Q: What does DFT-r2SCAN give for 15R-ZnS [R3m] (+0.8% biaxial strain in the (0001) plane) (remark: without LO-TO splitting)?
A: The highest-frequency Γ mode without LO–TO splitting is 338 cm-1.
Experimentally, unstrained ZnS (F-43m) has a highest zone-centre phonon of 278 cm⁻¹ (at 16 K, by Raman scattering).

Task: estimate the DFT-HSE06 result for K2MgS4Zr [P2/m] (remark: without LO-TO splitting).
Answer: highest-frequency Γ mode without LO–TO splitting 328 cm-1

Task: estimate the DFT-HSE06 result for CdInPdRu [F-43m] (remark: without LO-TO splitting).
Answer: highest-frequency Γ mode without LO–TO splitting 183 cm-1

Q: What does DFT (LDA) give for AsAtS [P2_1/m] (remark: without LO-TO splitting)?
A: The highest-frequency Γ mode without LO–TO splitting is 318 cm-1.

Q: What does PET-OMat-S (machine-learned potential) give for Sr3VO4 [P2/c] (remark: without LO-TO splitting)?
A: The highest-frequency Γ mode without LO–TO splitting is 457 cm-1.

Task: estimate the DFT-PBEsol result for Al2PSb [R3m] (+2.25% strain along the [0001] axis, no transverse cell relaxation) (remark: without LO-TO splitting).
Answer: highest-frequency Γ mode without LO–TO splitting 411 cm-1

Q: What does DFT-r2SCAN give for Hg7S2Te5 [R3m] (remark: without LO-TO splitting)?
A: The highest-frequency Γ mode without LO–TO splitting is 246 cm-1.

Q: What does GFN1-xTB (tight binding) give for Ga3AlPAs3 [P3m1] (+2% biaxial strain in the (0001) plane) (remark: without LO-TO splitting)?
A: The highest-frequency Γ mode without LO–TO splitting is 332 cm-1.